DFT results

[DFT-PBEsol] Ru5AgCo4 [P4/mmm, No. 123]: ΔEf = 0.26 eV atom⁻¹
[N12-SX] NiSi [Pmmn, No. 59], +1.12% shear strain between [001] and [010]: computed band gap = 0.00 eV [experiment: unstrained NiSi (Pnma): band gap 0 eV (a metal, no gap)]
[DFT-PBEsol] YS2 [C2/m, No. 12]: ΔEf = -1.82 eV atom⁻¹
[DFT-HSE06] Hg2Pb3S3Te2 [I-4m2, No. 119], on the lattice of Cd3Hg2S3Te2: computed smallest direct gap = 1.131 eV